Crystal & Space group & System & Method & Remark & V/N [A^3/atom] & observed \\
\hline
monoclinic PrEu4B3O10 & Cm & - & PBE+U & - & 15 & - \\
trigonal SnHfS4 & P-3m1 & - & r²SCAN+rVV10 & - & 23 & - \\
D019 AlZr3 & - & - & PBEsol & - & 20 & AlZr3 (Pm-3m): volume 21.18 Å³/atom (diffraction) \\
tetragonal ZnK3H5 & I4/mcm & +0.75% equibiaxial strain in (100) & PET-OMat-S (machine-learned potential) & - & 18 & unstrained ZnK3H5 (I4/mcm): volume 17.83 Å³/atom (diffraction) \\
trigonal In6N5P & P3m1 & - & PBEsol & - & 17 & - \\
hexagonal MoTiS4 & P-6m2 & - & GFN1-xTB (tight binding) & doubtful: it relaxed to a cell whose proportions differ from the given one's by over 8% & 18 & - \\
monoclinic Al2Au2SrK & Cm & - & PBE & - & 25 & - \\
Au & Fm-3m & - & r2SCAN & - & 18 & volume 16.96 Å³/atom (diffraction) \\
Sn3Pb3SeS2Te3 & Cm & - & rVV10 & - & 31 & - \\
rhombohedral NiSnTe2 & R-3m & - & PET-OMat-S (machine-learned potential) & - & 24 & - \\
CdMnGeO5 & C2/c & - & PBE+U & - & 12 & - \\
cubic AlPt3 & Pm-3m & +0.8% equibiaxial strain in (001) & PBEsol & - & 15 & - \\
monoclinic PtZrSe4 & P2/m & under 6 GPa & GFN1-xTB (tight binding) & - & 19 & - \\
tetragonal Nb2SrBaO6 & P4/mmm & - & PBE & - & 14 & - \\
NbTi3Si4 & Pmmm & - & PET-OMat-S (machine-learned potential) & - & 15 & - \\
α-Ga2O3 & R-3c & ε_[0001] = +1%, uniaxial & GFN1-xTB (tight binding) & - & 10 & unstrained Ga2O3 (C2/m): volume 10.44 Å³/atom (273 K, diffraction) \\
cubic spinel Ge3N4 & - & -1% equibiaxial strain in (111) & LDA & - & 10 & - \\
trigonal Zn3S2Se & P3m1 & - & r2SCAN & - & 21 & - \\
Nb3Mo2CN4 & Amm2 & +0.75% biaxial strain in the (001) plane & PBE & - & 11 & - \\
orthorhombic AlZrB4 & Pmmm & - & PBE & - & 9 & - \\
monoclinic Ni2Co3Si10 & C2/m & -2.4% equibiaxial strain in (001) & MACE-MPA-0 (machine-learned potential) & - & 13 & - \\
orthorhombic ordered Sn0.5Ge0.5O2 & Cmmm & ε_[100] = +1.5%, uniaxial & PBEsol & - & 11 & - \\
NiAl & C2/m & -2% biaxial strain in the (010) plane & PET-MAD-S 1.6 (machine-learned potential) & - & 12 & unstrained NiAl (Pm-3m): volume 11.96 Å³/atom (diffraction) \\
WAg & Pm-3m & at 8 GPa & MACE-MPA-0 (machine-learned potential) & - & 16 & - \\